PET-MAD-S 1.6 (machine-learned potential) predicts that LaFe₂Si₂ (I4/mmm, #139) has an atomic volume of 16 Å³/atom.

PET-OMat-S (machine-learned potential) gives HfO2 (Pa-3) an atomic volume of 12 Å³/atom. Experiment gives HfO2 (P21/c) a volume of 11.53 Å³/atom (diffraction).

DFT (PBE) gives Ti₃NiSi₄ (Pmm2, #25) an atomic volume of 14 Å³/atom.

revTPSS gives Na₂Ca₂SbAs (Pmm2, #25) an atomic volume of 28 Å³/atom.